Simulation summary

| crystal | space group | case | method | remark | result | lab value |
|---|---|---|---|---|---|---|
| triclinic Cd2 Hg4 S3 Se3 | P1, no. 1 | (010)-plane biaxial strain: +2%, cell clamped out of plane | PBEsol+D3(BJ) | - | computed band gap 0.00 eV | - |
| monoclinic Al1 As1 In2 P2 | Cm, no. 8 | - | TPSSh | - | computed direct band gap 1.601 eV | - |
| rhombohedral Ba4 O12 Ru3 Ti1 | R3̄m, no. 166 | at 7.5 GPa | r2SCAN+SOC | - | largest atomic spin magnetic moment 1.096 Bohr magnetons; maximum absolute site-resolved orbital moment m_orb 0.040 Bohr magnetons | - |
| rhombohedral Bi2 Fe1 O6 Sr1 | R3, no. 146 | +3% strain applied along the [0001] axis | DFT-PBEsol | - | cell volume per atom 14.7 A^3/atom | - |
| Mo3S4Se2 | Cm | at 4 GPa | GFN1-xTB (tight binding) | doubtful | CBM effective mass 1.06 m0 | - |
| monoclinic Au3 Co2 Cu5 Fe2 | Cm, no. 8 | - | hybrid DFT (HSE06) | doubtful: it includes the strain energy of another functional's geometry | formation energy 0.06 eV/atom | - |
| orthorhombic Ba2 In2 O5 | Ima2, no. 46 | -0.5% isotropic strain within the (001) plane | PET-OMat-S (machine-learned potential) | - | strain energy Es 0.512 meV per atom; average in-plane stress (tensile positive) -0.908 GPa | - |
| 3R β-CuCNS | - | -3% isotropic strain within the (101̄0) plane | DFT-PBEsol | - | computed direct band gap 1.957 eV | CuCNS (rhombohedral beta-CuCNS, R3m): smallest direct gap 3.84 eV (film, UV-vis absorption) |
| rhombohedral Ga1 N5 Sc2 Y2 | R3̄m, no. 166 | - | DFT-PBEsol | without LO-TO splitting | maximum zone-center phonon frequency (no LO-TO splitting) 614 cm⁻¹ | - |
| tetragonal O4 W1 Y1 | I4₁/a, no. 88 | - | DFT-PBEsol | - | computed band gap 0.00 eV | - |
| orthorhombic Au1 In1 Sr1 | Pnma, no. 62 | +2.25% isotropic strain within the (001) plane | AM05 | - | electronic density of states near the Fermi level (within about 0.4 eV) 0.529 states/eV per atom | - |
| GeSc2S4 | Cmme | - | DFT-PBEsol | doubtful: it relaxed to a cell whose proportions differ from the given one's by over 8% | mh* (harmonic average over directions) 0.298 m0; energy relative to the ordered I4̄m2 structure 5.607 meV per atom | - |
| tetragonal Hf1 O7 Sr3 Zr1 | I4mm, no. 107 | - | DFT-PBEsol | - | cell volume per atom 14.6 A^3/atom | - |
| tetragonal Ni1 Ti7 | I4/mmm, no. 139 | - | MEAM (force field) | doubtful: it relaxed to a cell whose proportions differ from the given one's by over 8% | K0 76 GPa | - |
| tetragonal Ag4 Au4 Pb1 | I4/mmm, no. 139 | - | MACE-MPA-0 (machine-learned potential) | - | formation energy -0.01 eV/atom | - |
| Li3CuCl4 | R3m | - | DFT-PBEsol | - | C13 22.13 GPa; C33 48.06 GPa; C44 6.78 GPa; ν (Hill average) 0.378; isotropic aggregate VP 4.290 km s⁻¹; transverse sound velocity vt of the polycrystalline aggregate 1.901 km s⁻¹ | - |
| V5Ta3 | P4/mmm | - | DFT-PBEsol | - | electronic density of states near the Fermi level (within about 0.2 eV) 1.575 states/eV per atom | - |
| trigonal Al1 As1 In3 N3 | P3m1, no. 156 | - | hybrid DFT (HSE06) | doubtful: it includes the strain energy of another functional's geometry | formation energy -0.12 eV/atom | - |
| tetragonal Pd8 Ta1 | I4/mmm, no. 139 | - | vdW-DF-C09 | - | formation energy -0.34 eV/atom | - |
| tetragonal Pd1 W1 Zr6 | I4/mmm, no. 139 | - | DFT-PBEsol | - | K0 119 GPa | - |
| C20H12I2N4O4 | Cc | - | rVV10 | - | cell volume per atom 11.6 A^3/atom | - |
| orthorhombic Al7 In1 N2 P6 | Pmm2, no. 25 | -2.4% strain applied along the [010] axis | DFT (LDA) | - | computed band gap 0.00 eV | - |
| monoclinic Cu21 Ir2 Rh1 | P2/m, no. 10 | - | hybrid DFT (HSE06) | - | computed band gap 0.00 eV | - |
| cubic Bi2 C4 K6 O16 S1 | Fd3̄, no. 203 | - | MACE-MPA-0 (machine-learned potential) | - | formation energy -1.71 eV/atom | - |